DFT results

Q: What does MACE-MPA-0 (machine-learned potential) give for Al₂Co₃Ir₂Pt [Pmmm]?
A: The average volume per atom is 13.1 Å³ per atom.

Task: estimate the PET-MAD-S 1.6 (machine-learned potential) result for In6BiSb2Se3 [C2/m].
Answer: average volume per atom 27.0 Å³ per atom

Task: estimate the HSE result for Pb₄S₄SeSn [Cm].
Answer: average volume per atom 26.9 Å³ per atom

Task: estimate the r²SCAN result for AsScY [P4/nmm].
Answer: average volume per atom 22.2 Å³ per atom

Task: estimate the r²SCAN result for Y3Cu4Ga4 [Immm].
Answer: average volume per atom 17.9 Å³ per atom

Q: What does r²SCAN give for Co₃Mn₂Ta [Cmmm]?
A: The average volume per atom is 12.7 Å³ per atom.

Q: What does r²SCAN+rVV10 give for BaCoSi₂ [Pmmn]?
A: The average volume per atom is 20.0 Å³ per atom.

Task: estimate the GGA-PBEsol result for HfPd₆Zn₅ [Cmmm].
Answer: average volume per atom 14.4 Å³ per atom

Task: estimate the HSE result for Ag₂AuNi [Cmmm].
Answer: average volume per atom 15.7 Å³ per atom

Q: What does MACE-MPA-0 (machine-learned potential) give for TiTa2W8 [C2/m]?
A: The average volume per atom is 16.4 Å³ per atom.

When AuI (P42/ncm) is measured, the volume is 32.48 Å³/atom (diffraction).
Q: What does rVV10 give for AuI [C2/m]?
A: The average volume per atom is 35.8 Å³ per atom.

Q: What does MACE-MPA-0 (machine-learned potential) give for Ag₂AuIn₄ [P1̄]?
A: The average volume per atom is 23.4 Å³ per atom.